Computed values

At the r²SCAN level, the BaSr<sub>4</sub> (10-11) surface (R-3m, No. 166) (10.9 Å film) shows a density of states within about 0.2 eV of the Fermi level of 1.502 states/eV per atom.
According to PBE0@PBE, the Li<sub>4</sub>NH (001) surface (I4<sub>1</sub>/a, No. 88) (12.3 Å film) has a calculated smallest direct gap of 2.766 eV.
According to r2SCAN+D3(BJ), the In<sub>2</sub>S<sub>2</sub>Se (100) surface (C2, No. 5) (19.8 Å film) has an electron affinity of 5.47 eV.
At the PBEsol level, a neutral Si vacancy (site 2 of 2) in CoNiSi2 (Pmn21) (under -1.5% of biaxial strain in the (100) plane (on the ordered crystal's own axes), 32-atom cell) shows a mean outward shift of the defect site's first shell of neighbours of -0.018 Å and a largest shift of a host atom of 0.106 Å.
At the r2SCAN+D3(BJ) level, a sheet of In3Se2S (Cm) (1 layer) (remark: doubtful) shows an ionization energy of 6.30 eV.
According to PBEsol, a sheet of Bi6SeS2Te6 has an electron affinity of 4.57 eV.
At the r2SCAN+D4 level, the AuAlAsBr (010) surface (Cc, No. 9) (22.8 Å film) shows an ionization energy of 5.41 eV.
At the PET-OMat-S+D3(BJ) (machine-learned potential) level, the InAl<sub>2</sub>P<sub>3</sub> (100) surface (I-4m2, No. 119) (5.9 Å film) shows a surface energy of 1.07 J/m2.
According to LDA, the TiS (11-20) surface (P-6m2, No. 187) (8.2 Å film) has a density of states within about 0.2 eV of the Fermi level of 0.924 states/eV per atom.
At the LDA level, a sheet of Sb2Se2Te (R3m) (2 layers) (remark: doubtful) shows an electron affinity of 5.17 eV.
At the PET-OMat-S (machine-learned potential) level, PtNiZn<sub>2</sub> (Pmmm, No. 47) shows a bulk modulus of 158 GPa.
According to RPBE, the AlB<sub>2</sub>P<sub>3</sub> (11-20) surface (P3m1, No. 156) (3.4 Å film) (remark: doubtful: it includes the strain energy of another functional's geometry) has a surface energy of 0.60 J/m2.
According to LDA, the (0001) surface of Li3Ga2 (R-3m) (13.8 Å film) has a density of states within about 0.2 eV of the Fermi level of 0.390 states/eV per atom.
At the LAK level, the (101) surface of TlSe (I4/mcm) (10.3 Å film) (remark: doubtful: it includes the strain energy of another functional's geometry) shows a surface energy of 0.31 J/m2.
At the PBEsol level, a neutral vacant N site (Va<sub>N</sub>) (next to 4 In and 2 Y) in Y<sub>2</sub>InN<sub>3</sub> (I4/mmm, No. 139) (30-atom cell, from the pure elements) shows a formation energy of 1.55 eV.
According to LDA, a neutral vacant P site (Va<sub>P</sub>) in FePO<sub>3</sub> (R3m, No. 160) (40-atom cell) has a net spin moment of the cell of 3 μB and a largest spin moment on one atom of 3.921 μB.
At the PBEsol level, a neutral C antisite on the S site (C<sub>S</sub>) in Zr<sub>2</sub>CS MAX phase (P6<sub>3</sub>/mmc, No. 194) (32-atom cell) shows a mean outward shift of the defect site's first shell of neighbours of -0.139 Å and a largest shift of a host atom of 0.141 Å.
According to PBEsol, a neutral H interstitial in L10 PtFe (P4/mmm) (32-atom cell) (remark: not the ground state) has a density of states within about 0.4 eV of the Fermi level of 1.165 states/eV per atom and a net spin moment of the cell of 0.007 μB.
According to PET-MAD-S 1.6 (machine-learned potential), the InGaS<sub>3</sub> (100) surface (C2/m, No. 12) (8.0 Å film) has a surface energy of 0.31 J/m2.
According to PBE+D3(BJ), a two-dimensional crystal of Re<sub>3</sub>S<sub>4</sub>Cl (P-1, No. 2) (2 layers) has a cleavage energy of 0.40 J/m2.
At the PW91 level, the beta-Ga<sub>2</sub>O<sub>3</sub> (100) surface (C2/m, No. 12) (11.9 Å film) shows an ionization energy of 7.06 eV.
At the PET-OMAD-S (machine-learned potential) level, a C atom occupying a B lattice site (C<sub>B</sub>) (next to 4 As) in InB<sub>2</sub>PAs<sub>2</sub> (P3m1, No. 156) (1 in 8) shows a substitution energy of 2.65 eV.
According to HSEsol, the (001) surface of beta-TaNO (P21/c) (7.6 Å film) has an ionization energy of 7.72 eV.
According to PBE, the antiferrodistortive SrTiO<sub>3</sub> (100) surface (5.6 Å film) has an electron affinity of 2.34 eV. In experiments on SrTiO3 (perovskite, Pm-3m), the electron affinity is 4.1 eV (single crystal).